Computed values

With GGA-PBEsol, we obtain for orthorhombic CaIrIn$_4$ (#51) a full-QHA α$_V$/3 at room temperature (PBEsol) of 15.1 ppm/°C and a PBEsol percentage of the other modes' thermal expansion cancelled at room temperature by phonons that stiffen on expansion of 0.0 %.
With HSE, we obtain for rhombohedral Ra$_2$LaTaO$_6$ (#148) a net spin moment of 0.00 μ_B/atom.
With r²SCAN+rVV10, we obtain for cubic Zn(NO$_3$)$_2$ (#205) a ρ of 3.06 g/cm^3, a formation energy ΔE$_{cp}$ relative to the most competing phases of 9 meV per atom and a cohesive energy (E$_{coh}$) of 3.78 eV/atom.
Calculations on SrIn4 (Imma) with r²SCAN, from the optical spectrum yield a Drude plasma frequency of 4.87 eV.
Calculations on orthorhombic KHoTi$_2$O$_6$ (#26) with r²SCAN (remark: 4f moments left out) yield a net spin moment of 0.00 μ_B/atom.
With r²SCAN, we obtain for cubic Cs$_2$RbBiF$_6$ (#225) an ε$_∞$ of 2.26, a lowest optical phonon frequency at Γ of -77 cm-1 and a frequency of the highest optical mode at the Γ point (LO–TO splitting included) of 469 cm-1.
Calculations on LiBaP (P213) with r²SCAN+rVV10 yield a largest principal effective mass of holes of 1.23 m_0, an energy separation between the highest and second-highest valence bands at the VBM k-point of 0.00 eV, a minimum energy separation to the next conduction band for states near the CBM of 0.00 eV, a smallest separation ΔE$_{min}$ to the next band for near-edge hole states of 0.00 eV and a complexity factor N$_v$*K* for holes of 6.2.
With a learned potential, on a structure that the potential relaxed and DFT didn't, we obtain for rhombohedral Pt₃CuB (R3c) a V$_{MLIP}$ (MLIP-relaxed geometry, not DFT-relaxed) of 13.13 A^3/atom, an E$_f$ (MLIP energy and geometry, not DFT-relaxed) of -0.115 eV/atom and a MLP-predicted formation energy with respect to competing phases for a structure relaxed by the MLP only, without DFT of 74 meV per atom.
Experiment gives NaCdPO4 (Pna21) a volume of 12.71 Å³/atom (diffraction). With r²SCAN+rVV10, we obtain for NaCdPO4 (Pnma) a volume of 12.6 A^3/atom.
With HSE, we obtain for monoclinic Cs$_2$SiOTe$_2$ (#11) a computed energy gap of 3.01 eV.
Calculations on tetragonal Na$_5$As$_2$H (#99) with r²SCAN with independent particles and r²SCAN's gap, where absorption reaches 1 per μm yield an optical absorption edge taken at α = 1 μm⁻¹ of 0.95 eV.
Calculations on monoclinic La$_2$MgTiO$_6$ (#11) with GGA-PBEsol yield a net spin moment of 0.00 μ_B/atom.
Calculations on hexagonal Pt$_2$HgBi (#187) with r²SCAN yield a ρ of 15.40 g/cm^3, a formation energy ΔE$_{cp}$ relative to the most competing phases of 14 meV per atom, a cohesive energy (E$_{coh}$) of 3.70 eV/atom and a total density of states (TDOS) at E$_F$ of 0.41 per eV per atom.
Calculations on rhombohedral Li$_2$ScCu$_2$As$_2$ (#166) with GGA-PBEsol yield a volume of 14.4 A^3/atom.
Experimentally, Rb2SnAs2 (Ibam) has a volume of 36.15 Å³/atom (diffraction). Calculations on orthorhombic Rb$_2$SnAs$_2$ (#72) with GGA-PBE yield a volume of 38.0 A^3/atom.
With PET-MAD, anharmonic (SCPH), on a structure that the potential relaxed and DFT didn't, we obtain for hexagonal Cs$_3$TeS$_3$Cl (#186) (temperature: 300) a lowest static phonon frequency in the supercell at room temperature (SCPH, machine-learned potential) of 10 cm-1, a static frequency of the softest cell-doubling mode at room temperature (SCPH, machine-learned potential) of 10 cm-1, an anharmonicity score σ^A with quantum zero-point fluctuations at room temperature from SCPH using an MLIP of 0.32, a vibrational contribution to the free energy at room temperature by SCPH with a machine-learned force field (MLFF) of -65.9 meV per atom, a lowest temperature of dynamical stability from SCPH with an MLIP of 0.0 K and a degree of anharmonicity σ at room temperature from SCPH with a machine-learning interatomic potential, neglecting zero-point vibrations of 0.32.
With r²SCAN, for the best-conducting or the mean polarisation, we obtain for hexagonal NaHg$_2$ (#191) a ħω_p of the lowest plasmon (most conductive polarisation or polarisation average) of 2.50 eV.
Calculations on MgTcB4 (Cmmm) with time-dependent LDA yield a TDDFT principal electron energy-loss peak position of 21.9 eV.
With r²SCAN+rVV10, we obtain for tetragonal HgPb$_5$Bi$_2$ (#139) a volume of 30.1 A^3/atom.
With r²SCAN, we obtain for tetragonal V$_3$P (#82) a √⟨v_F²⟩ of 1.36 10⁵ m/s.
With r²SCAN+rVV10, we obtain for tetragonal NaAg$_5$Se (#129) a volume of 18.7 A^3/atom.
Calculations on hexagonal K$_3$Pd$_4$Au$_{11}$ (#191) with phonons alone in r²SCAN, at 300 K yield a r2SCAN electron mean free path at room temperature of 16.1 nm.
Calculations on chalcopyrite AgAlSe2 (I-42d) with a calculation of effective masses (r²SCAN on HSE06's structure, without spin-orbit coupling) yield a hole effective mass in the lightest direction of 1.11 m_0, a largest principal effective mass of holes of 1.49 m_0, an energy separation between the highest and second-highest valence bands at the VBM k-point of 0.26 eV, a minimum energy separation to the next conduction band for states near the CBM of 1.09 eV and a minimum same-k energy spacing between the topmost valence band and the next near the valence band maximum in r²SCAN of 0.19 eV.
Calculations on monoclinic HfTi$_2$S$_6$ (#12) with r²SCAN+D4 yield a volume of 20.6 A^3/atom.